DFT results

r²SCAN predicts that the (111) surface of Sr4ON2 in P2/m has a specific surface energy of 0.43 J/m2.
r²SCAN gives Ni4SnZr in F-43m, no. 216 an RMS Fermi velocity vF,rms of 2.15 10⁵ m/s, a Drude plasma frequency for E ∥ a of 2.77 eV, a plasma frequency along the b axis of 2.77 eV and a ħω_p,c of 2.77 eV.
r²SCAN+U predicts that AcNiF6 in P-1 has a bulk modulus B of 77 GPa.
r²SCAN predicts that C4Hf2ScTa in R-3m, no. 166 has a mean atomic volume of 12.2 Å³ per atom.
r²SCAN+rVV10 gives the (100) facet of In2S6SiTl2 in I4/mcm, no. 140 an E_vac − E_VBM of 5.98 eV.
r²SCAN predicts that the (104) facet of Ba3F5LiTe in P4/nmm, no. 129 has an ionization potential (semilocal DFT) of 4.06 eV and a semilocal electron affinity χ = E_vac − EC of 0.91 eV.
r²SCAN predicts that the (110) facet of Ga2GeZr in I-4m2, no. 119 has a specific surface energy of 1.06 J/m2.
GGA-PBEsol predicts that the (112) facet of Al2InNb in I4/mmm, no. 139 has a specific surface energy of 1.40 J/m2.
r²SCAN predicts that Ga3O5Rb in P212121, no. 19 has a shear elastic modulus of 34 GPa and an E of 91 GPa.
r²SCAN gives Co2LiScSn2 in P-3m1, no. 164 a bulk modulus B of 50 GPa.
band alignment (HSE06, as a correction to r²SCAN+rVV10) predicts that the (010) surface of GaVI2Br in Cmcm (against: Si) has a CBO vs Si (HSE06, most stable facet) of 1.90 eV, a HSE06 hole injection barrier from silicon at the most stable surface of -0.23 eV and a HSE06 carrier barrier min(ΔEc, ΔEv) from Si of -0.23 eV.
r²SCAN+U gives Cr3Fe2O12 in R-3, no. 148 a shear elastic modulus of 22 GPa and an E of 52 GPa.
HSE predicts that CeCu3Gd11O24Sr in P1, no. 1 has a ΔHf of -2.90 eV per atom.
r²SCAN gives BaPdSe in Cmcm a bulk modulus B of 40 GPa.
r²SCAN predicts that La3Ir2O in C2/c has a mean atomic volume of 23.8 Å³ per atom.
HSE gives InS6Sc3 in R3, no. 146 a net magnetization of 0.00 μB/atom.
r²SCAN+rVV10 gives the (112) facet of Cd2LaPt in Cmcm, no. 63 a WF of 3.68 eV.
an estimate of Ce³⁺'s light (r²SCAN+U ΔSCF and a learned potential's force constants) predicts that δ′-strontium metasilicate in P21/c, no. 14 has an estimated Stokes shift of the Ce³⁺ emission of 0.24 eV and an estimated FWHM of each of the two Ce³⁺ emission bands at 300 K of 195 meV.
r²SCAN predicts that MnRhTe4 in P21/c, no. 14 (remark: the magnetic order is undecided) has a largest atomic magnetic moment of 4.11 μB, a magnetization of 0.00 T, an absolute DOS spin polarization at EF of 0.00 % and a min(E_non-FM) − EFM of -4 meV per magnetic atom.
r²SCAN gives TaNbRu6 in Fm-3m a mean atomic volume of 14.5 Å³ per atom.
an optimally tuned hybrid with spin-orbit coupling predicts that aluminum arsenide in P42/mnm, no. 136 has a calculated bandgap energy of 2.28 eV. In experiments on AlAs (sphalerite, F-43m), the band gap is 2.23 eV (298 K).
r²SCAN gives the (100) facet of B4La2O9 in P-1, no. 2 a specific surface energy of 0.84 J/m2.
a fit to the RPA's screening (on r²SCAN's bands) gives Na2AgAl13Te20 in P1 an inverse screening length μ of 1.12 Å⁻¹.
r²SCAN gives CrTi2O5 in Cmcm a net magnetization of 0.50 μB/atom.
r²SCAN predicts that the (021) surface of ScPtGa2 in Cmcm has a specific surface energy of 1.52 J/m2.
r²SCAN predicts that the (001) facet of AsSiZr in P4/nmm, no. 129 (slab: large) has an energy of hydrogen adsorption with the regularized-restored SCAN (r²SCAN) functional of -0.41 eV.
r²SCAN+U gives CoLa8Ni3O16 in Pmma, no. 51 a mean atomic volume of 13.7 Å³ per atom.
r²SCAN predicts that Ge6N11Sm3 in P4bm, no. 100 has a ΔHf of -0.68 eV per atom.
r²SCAN gives WAlC2 in P63/mmc a mean atomic volume of 9.8 Å³ per atom.
r²SCAN gives B4La5N9 in Pbcm, no. 57 a theoretical density of 6.01 g/cm3, an energy relative to competing phases of 3 meV per atom and an E_coh per atom of 6.43 eV per atom. In experiments on B4La5N9 (orthorhombic), the density is 6 g/cm³ (single crystal, X-ray density).
r²SCAN+rVV10 gives MgHf(BO3)2 in R-3 a theoretical density of 5.48 g/cm3, an energy relative to competing phases of 6 meV per atom and an E_coh per atom of 6.93 eV per atom.
r²SCAN+rVV10 gives the (001) facet of PtTe5 in P2/m, no. 10 a specific surface energy of 0.25 J/m2.